First-principles data

Q: What does vdW-DF2 give for Cs3Ag2I [P4/mmm]?
A: The hole mass (harmonic mean over directions) is 0.294 m_e, the shear modulus (Hill average) is 5.73 GPa, the Young's modulus (Hill average) is 14.36 GPa, the elastic constant C11 is 18.49 GPa and the elastic constant C12 is 5.43 GPa.

Task: estimate the HSE06+D3 result for Hf2TiS4Se2 [Cm] (+0.5% biaxial strain in the (001) plane).
Answer: computed band gap 1.06 eV

Task: estimate the DFT-r2SCAN result for Co2CuFeLa4Ge8 [Cm, no. 8] (-4.5% biaxial strain in (001), no Poisson relaxation).
Answer: mean distance to the nearest neighbour 2.508 Å, shortest distance from La to its first shell of neighbours 3.075 Å and longest distance from La to its first shell of neighbours 3.690 Å

Q: What does GW (G0W0@HSE06) give for CrFBr2 [Immm] (on the lattice of CrFCl2)?
A: The computed band gap is 3.53 eV.

Task: estimate the PET-OMat-S (machine-learned potential) result for Au3Mg2Ba [P4/mmm, no. 123].
Answer: elastic constant C44 21.20 GPa, Poisson's ratio (Hill average) 0.332, longitudinal speed of sound in a polycrystal 2.884 km/s, transverse speed of sound in a polycrystal 1.447 km/s and elastic Debye temperature 171.6 K

Task: estimate the DFT (LDA) result for Al2In2BP5 [Cm, no. 8] (biaxial ε_∥ = +2.4%, (010) plane).
Answer: computed smallest direct gap 0.715 eV

Task: estimate the WC result for Zr2Si [I4/mcm, no. 140].
Answer: density of states within about 0.2 eV of the Fermi level 0.510 states/eV per atom

Q: What does DFT-PBEsol give for Al3NiGd3Ge2 [P-62m, no. 189]?
A: The volume is 19.2 Å³/atom.

Task: estimate the DFT-PBEsol result for Sn2SrBa3O6 [P-3m1, no. 164] (remark: without LO-TO splitting).
Answer: highest zone-center phonon 666 cm-1

Task: estimate the PET-OMat-S (machine-learned potential) result for NbCo6Si4 [P-6m2, no. 187].
Answer: formation energy -0.53 eV/atom

Q: What does HSE06+D3 give for C12H12Br2Cl2CuN2 [P-1, no. 2] (biaxial ε_∥ = +1.5%, (001) plane)?
A: The lattice constant a is 6.280 Å, the lattice constant b is 7.488 Å, the lattice constant c is 9.504 Å, the density is 2.050 g/cm³, the mean distance to the nearest neighbour is 1.293 Å and the shortest distance from H to its first shell of neighbours is 1.084 Å.
Experimentally, C12H12Br2Cl2CuN2 (P-1) has a = 6.095, b = 7.472, c = 9.565 Å (single crystal, 111 K, single-crystal X-ray diffraction, on the paper's own axes).

Q: What does AM05 give for Ag3CoSc4 [P4/mmm, no. 123] (+1.2% uniaxial deformation along [001])?
A: The density of states within about 0.2 eV of the Fermi level is 0.907 states/eV per atom and the largest spin moment on one atom is 0.000 μB.

Task: estimate the DFT-r2SCAN result for In2PAs [Pm, no. 6] (biaxial ε_∥ = +0.8%, (001) plane).
Answer: longest distance from P to its first shell of neighbours 2.588 Å and strain normal to the (001) plane -0.461 %

Q: What does N12-SX give for L12 Cu3Pd (+2% uniaxial deformation along [001])?
A: The computed band gap is 0.00 eV.
When unstrained Cu3Pd (Fm-3m) is measured, the band gap is 0 eV (a metal, no gap).

Task: estimate the PET-OMat-S (machine-learned potential) result for Cu2GeSb2 [I-42d, no. 122].
Answer: formation energy 0.28 eV/atom

Task: estimate the DFT-HSE06 result for NiCu3Ti12 [I4/mmm, no. 139] (+1% uniaxial deformation along [110]).
Answer: computed band gap 0.00 eV